calcite CaCO3 [R-3c], at 20 GPa
functional: r²SCAN
atomic volume: 10.3 A^3/atom
expt.: CaCO3 (R-3c) at ambient pressure: volume = 12.25 Å³/atom (diffraction)

rhombohedral sodium azide, +2% uniaxial strain parallel to [0001]
functional: r²SCAN
atomic volume: 14.3 A^3/atom

CdHgSe2 [P3m1]
functional: Stillinger-Weber (force field)
atomic volume: 27.9 A^3/atom

LaRuSi3 [I4mm]
functional: r²SCAN
atomic volume: 18.1 A^3/atom

zinc oxide [F-43m], +2% (111) biaxial strain
functional: LDA
atomic volume: 11.7 A^3/atom
expt.: unstrained ZnO (P63mc): volume = 11.90 Å³/atom (293 K, diffraction)

ZrWAlC [P-6m2]
functional: PBE
atomic volume: 15.2 A^3/atom

SrCdGe [P-6m2]
functional: PBE
atomic volume: 28.5 A^3/atom

C15 HfZn2, +1.6% (001) biaxial strain
functional: revPBE
atomic volume: 17.2 A^3/atom
expt.: unstrained HfZn2 (Fd-3m): volume = 16.34 Å³/atom (diffraction)

LiScS2 [R-3m]
functional: WC
atomic volume: 17.3 A^3/atom

gold
functional: MACE-MPA-0 (machine-learned potential)
atomic volume: 18.1 A^3/atom
expt.: volume = 16.96 Å³/atom (diffraction)

NaNCO [R3m]
functional: r²SCAN
atomic volume: 13.8 A^3/atom
expt.: volume = 13.93 Å³/atom (diffraction)

chalcopyrite lithium gallium telluride [I-42d]
functional: LDA
atomic volume: 28.2 A^3/atom

HfSiSe4 [I4_1/amd]
functional: PBEsol
atomic volume: 24.0 A^3/atom

ZrOs [Pm-3m]
functional: PBE
atomic volume: 17.7 A^3/atom
expt.: volume = 17.37 Å³/atom (diffraction)

zinc telluride
functional: rSCAN
atomic volume: 28.3 A^3/atom
expt.: volume = 28.08 Å³/atom (diffraction)

RuAl2 [P4/mmm]
functional: WC
atomic volume: 16.7 A^3/atom

wurtzite boron phosphide
functional: PBEsol
atomic volume: 11.6 A^3/atom
expt.: BP (F-43m): volume = 11.77 Å³/atom (diffraction)

hcp Sc [P63/mmc]
functional: PET-OMat-S (machine-learned potential)
atomic volume: 24.7 A^3/atom
expt.: volume = 24.97 Å³/atom (diffraction)

TaRuRhAl [P4mm]
functional: r²SCAN
atomic volume: 14.6 A^3/atom

HfSiC2 [P3m1], +0.8% biaxial strain in the (0001) plane
functional: PBEsol
atomic volume: 13.1 A^3/atom

AlBNP [P3m1], +0.5% uniaxial strain along [11-20]
functional: PBEsol
atomic volume: 11.5 A^3/atom

calcium oxide, pressurized to 15 GPa
functional: rigid-ion Morse (force field)
atomic volume: 12.4 A^3/atom
expt.: CaO (Fm-3m) at ambient pressure: volume = 13.91 Å³/atom (diffraction)

ScAlN2 [P-4m2], +1.5% biaxial strain in the (100) plane
functional: PBE
atomic volume: 12.8 A^3/atom

CaAl6 [Pm-3m]
functional: MACE-MPA-0 (machine-learned potential)
atomic volume: 33.4 A^3/atom